DFT results

## KYSe2 (R-3m), lattice parameters set to KYS2 values
r²SCAN results
mean electron mass: 0.46 m_e

## B4P3N (P-43m)
GFN1-xTB (tight binding) results
remark: doubtful
mean electron mass: 0.93 m_e

## cubic BAs (F-43m), +3% biaxial strain in the (001) plane
GLLB-SC results
mean electron mass: 0.30 m_e

## magnesium germanium nitride (P3m1)
DFT-LDA results
remark: doubtful: the gap is so narrow that the bands may be inverted
mean electron mass: 0.11 m_e

## NaCl-type strontium sulfide, biaxially strained by +3.6% in the (001) plane
GLLB-SC results
remark: doubtful
mean electron mass: 0.47 m_e

## Bi2O2Se (I4/mmm), +0.75% biaxial strain in the (001) plane
r²SCAN results
mean electron mass: 0.18 m_e
experiment: unstrained Bi2O2Se (body-centred tetragonal, I4/mmm): electron mass = 0.14 m_e (single crystal, in the basal plane, 10 K, ARPES)

## antifluorite Li2S (Fm-3m), -1.2% biaxial strain in the (111) plane
GGA-PBE results
mean electron mass: 0.40 m_e

## GaAl2P2As (I-4m2)
GGA-PBE results
remark: doubtful
mean electron mass: 0.36 m_e

## 3C-silicon carbide, at p = 20 GPa
PW91 results
mean electron mass: 0.28 m_e
experiment: SiC (zincblende, F-43m) at ambient pressure: electron mass = 0.31 m_e

## antifluorite rubidium sulfide, ε_[001] = +2.25%, uniaxial
GGA-PBEsol results
mean electron mass: 0.33 m_e

## wurtzite boron nitride, biaxially strained by -1.6% in the (11-20) plane
GGA-PBE results
mean electron mass: 0.40 m_e

## Zr2N2S (P-3m1), biaxially strained by +1% in the (0001) plane
DFT-LDA results
mean electron mass: 0.44 m_e